DFT results

1. MoW2O8 (Amm2), Nb substituting for W (7-fold site), 1 in 6: r2SCAN meta-GGA lattice constant a 3.787 angstrom, unit cell dimension b 6.536 angstrom, unit cell dimension c 10.19 angstrom, average bond length at the dopant site (7 nearest neighbors) 2.048 angstrom, relative change in volume per atom 0.626 %
2. hexagonal InGaS₃ (P6₁), lead on the indium site, 1 of 6 replaced: HSE06 hybrid DFT calculated largest gap near E_F 1.985 eV, calculated HOMO-LUMO gap 0.000 eV; vs experiment: undoped InGaS3 (P61): band gap 2.73 eV (imaging spectroscopic ellipsometry)
3. Ca3RhGa3Ge2 (P-62m), (10-10) surface, 5.9 Å film: optB88-vdW calculated energy gap 0.00 eV
4. hexagonal ScNi₆Si₆ (P6/mmm), platinum on the nickel site, x_Pt = 16.7%: r2SCAN meta-GGA electronic density of states near the Fermi level (within about 0.4 eV) 0.431 states/eV per atom
5. tetragonal Ba₂WMoO₈ (I4̄): HSE06 hybrid DFT lattice constant a 5.638 angstrom, unit cell dimension c 12.77 angstrom
6. copper molybdate-III: HSE06 hybrid DFT (remark: not the ground state) maximum atom-resolved spin moment 0.767 μB
7. monoclinic lutetium niobate (C2/m), (001) slab, 20.2 Å thick film: HSE06 hybrid DFT average nearest-neighbor distance 1.944 angstrom, film thickness (nucleus to nucleus) 20.00 angstrom, minimum atomic pair distance r_min 1.698 angstrom
8. In4Ga3Sb7 (Imm2), Ti substituting for In (site 1 of 4), 1 in 8: r2SCAN meta-GGA total spin magnetic moment of the cell 1 μB, maximum atom-resolved spin moment 0.944 μB
9. tetragonal Ti₈Ru₃Pd (P4/mmm): GGA-PBEsol electronic density of states near the Fermi level (within about 0.4 eV) 0.909 states/eV per atom
10. Ba3Ni2O6 (I4/mmm): MACE-MPA-0 (machine-learned potential) elastic stiffness c44 42.58 GPa, Poisson's ratio (Hill) 0.287, aggregate compressional wave velocity V_P 4.915 km s⁻¹, shear sound speed (polycrystalline) 2.685 km s⁻¹, Debye characteristic temperature from elastic data 354.2 K
11. trigonal Ti₃MoAl₂ (P3̄m1): r2SCAN meta-GGA electronic density of states near the Fermi level (within about 0.4 eV) 0.509 states/eV per atom
12. Hg3AsS4Br (P63mc), In substituting for Hg, 1 in 12: SOGGA calculated largest gap near E_F 1.153 eV, calculated HOMO-LUMO gap 0.000 eV; vs experiment: undoped Hg3AsS4Br (P63mc): band gap 2.43 eV (optical absorption)